Calculations on IrRhAl2 intermetallic (P4/mmm) ((001) plane strained biaxially by +2%, remaining dimensions unchanged) with revTPSS yield an average DOS within approximately ±0.2 eV of the Fermi level of 0.295 states/eV per atom, an average Fermi velocity of 4.274 10⁵ m/s, an E(ε) − E(0) of 16.55 meV/atom and an average in-plane stress (σxx + σyy)/2 (tensile > 0) of 9.574 GPa.

With PBEsol, we obtain for the bismuth nickel aluminum oxide Bi2NiAlO6 (R3) an average DOS within approximately ±0.2 eV of the Fermi level of 0.328 states/eV per atom, a spin polarisation of the electronic states near the Fermi level of 99.63 % and a maximum atom-resolved spin moment of 0.759 Bohr magnetons.

With PBEsol, we obtain for AlCu intermetallic (P-6m2) (in the TiCu lattice) an average DOS within approximately ±0.2 eV of the Fermi level of 0.285 states/eV per atom and an average Fermi velocity of 9.406 10⁵ m/s.

Calculations on Ca2Ag2CTe (P-6m2) with PBE (remark: doubtful) yield an average DOS within approximately ±0.2 eV of the Fermi level of 0.040 states/eV per atom.

Calculations on the titanium silicide TiSi (P63/mmc) with rSCAN (remark: doubtful) yield an average DOS within approximately ±0.2 eV of the Fermi level of 0.434 states/eV per atom.

Calculations on ZrTiSi2 (Cmmm) with LAK yield an average DOS within approximately ±0.2 eV of the Fermi level of 0.508 states/eV per atom.

Calculations on ordered Ge0.875Si0.125 (R3) ([0001], [1-100] shear strain component = +2.25%) with LDA yield an average DOS within approximately ±0.2 eV of the Fermi level of 0.173 states/eV per atom, an E(ε) − E(0) of 1.595 meV/atom and a stress in shear of 1.124 GPa.

With PW91, we obtain for Ni2TlAl intermetallic (P4/mmm) an average DOS within approximately ±0.2 eV of the Fermi level of 0.475 states/eV per atom and an average Fermi velocity of 6.536 10⁵ m/s.

With PBEsol, we obtain for CrN (Fm-3m) (on the lattice of NbN) (remark: doubtful) an average DOS within approximately ±0.2 eV of the Fermi level of 0.856 states/eV per atom.

Calculations on rock-salt ScN (Fm-3m) with rev-vdW-DF2 yield an average DOS within approximately ±0.2 eV of the Fermi level of 0.023 states/eV per atom, a Hill shear modulus of 164.4 GPa, an E_VRH of 390.4 GPa, a C11 of 416.4 GPa, a C12 of 103.8 GPa and a C44 of 170.1 GPa.

Calculations on Zr2V2WRe intermetallic (C2/m) with PBE yield an average DOS within approximately ±0.2 eV of the Fermi level of 0.806 states/eV per atom.

With PBEsol, we obtain for the thallium gallium antimonide TlGaSb2 (P4/mmm) (in the TlGaBi2 lattice) (remark: doubtful: the k-mesh, or the interpolation on it, may be too coarse) an average DOS within approximately ±0.2 eV of the Fermi level of 0.445 states/eV per atom and an average Fermi velocity of 6.753 10⁵ m/s.

Calculations on CoCu intermetallic (P3m1) ((0001) in-plane biaxial strain of +1.5%) with WC yield an average DOS within approximately ±0.2 eV of the Fermi level of 0.725 states/eV per atom, a spin polarisation of the electronic states near the Fermi level of -53.50 % and a maximum atom-resolved spin moment of 1.667 Bohr magnetons.

Calculations on the zirconium niobium titanium silicide ZrNbTi2Si4 (Pmm2) (under 5 GPa) with PBEsol yield an average DOS within approximately ±0.2 eV of the Fermi level of 0.530 states/eV per atom.

With PBEsol, we obtain for 211 MAX phase Hf2AlC an average DOS within approximately ±0.2 eV of the Fermi level of 0.290 states/eV per atom.

Calculations on CrSe (P63/mmc) with r2SCAN (remark: not the ground state) yield an average DOS within approximately ±0.2 eV of the Fermi level of 0.460 states/eV per atom, an average Fermi velocity of 3.770 10⁵ m/s, a spin polarisation of the electronic states near the Fermi level of 37.82 % and a maximum atom-resolved spin moment of 3.647 Bohr magnetons. When it is measured, the ordered moment is 2.9 μB (powder, for Cr, in the basal plane, neutron diffraction).

Calculations on hcp Co (P63/mmc) with LDA yield an average DOS within approximately ±0.2 eV of the Fermi level of 0.823 states/eV per atom, a spin polarisation of the electronic states near the Fermi level of -58.28 % and a maximum atom-resolved spin moment of 1.591 Bohr magnetons. In the lab, it shows an ordered moment of 1.71 μB (powder, for Co).

Calculations on ordered Ta0.5Nb0.5Ir (P4/mmm) ((001) in-plane biaxial strain of -1.6%) with PBEsol yield an average DOS within approximately ±0.2 eV of the Fermi level of 0.811 states/eV per atom, an E(ε) − E(0) of 11.30 meV/atom and an average in-plane stress (σxx + σyy)/2 (tensile > 0) of -6.882 GPa.

Calculations on FePtNi6 intermetallic (P4/mmm) (+1% uniaxial deformation along [110]) with PBE yield an average DOS within approximately ±0.2 eV of the Fermi level of 1.255 states/eV per atom, a spin polarisation of the electronic states near the Fermi level of -66.40 %, a maximum atom-resolved spin moment of 2.875 Bohr magnetons, an E(ε) − E(0) of 0.892 meV/atom and a uniaxial stress (tension positive) of 2.406 GPa.

With vdW-DF-C09, we obtain for the copper selenide Cu3Se2 (Cmm2) ((001) in-plane biaxial strain of -2.4%) an average DOS within approximately ±0.2 eV of the Fermi level of 0.781 states/eV per atom and an average in-plane stress (σxx + σyy)/2 (tensile > 0) of -1.359 GPa.

With PBE, we obtain for Ti2CSi (R-3m) an average DOS within approximately ±0.2 eV of the Fermi level of 0.462 states/eV per atom and an average Fermi velocity of 4.086 10⁵ m/s.

With PBE, we obtain for δ′-Ti2N (I41/amd) ((001) in-plane biaxial strain of -0.75%) an average DOS within approximately ±0.2 eV of the Fermi level of 0.425 states/eV per atom, an E(ε) − E(0) of 2.044 meV/atom and an average in-plane stress (σxx + σyy)/2 (tensile > 0) of -3.485 GPa.

With PBE, we obtain for Ni3Pt (R-3m) an average DOS within approximately ±0.2 eV of the Fermi level of 1.597 states/eV per atom, an average Fermi velocity of 2.682 10⁵ m/s, a spin polarisation of the electronic states near the Fermi level of -76.65 % and a maximum atom-resolved spin moment of 0.754 Bohr magnetons.

Calculations on the sodium silicide NaSi (Fm-3m) with PBE yield an average DOS within approximately ±0.2 eV of the Fermi level of 0.767 states/eV per atom, an average Fermi velocity of 6.291 10⁵ m/s and a relative energy vs. the C2/c polymorph of 936.7 meV/atom.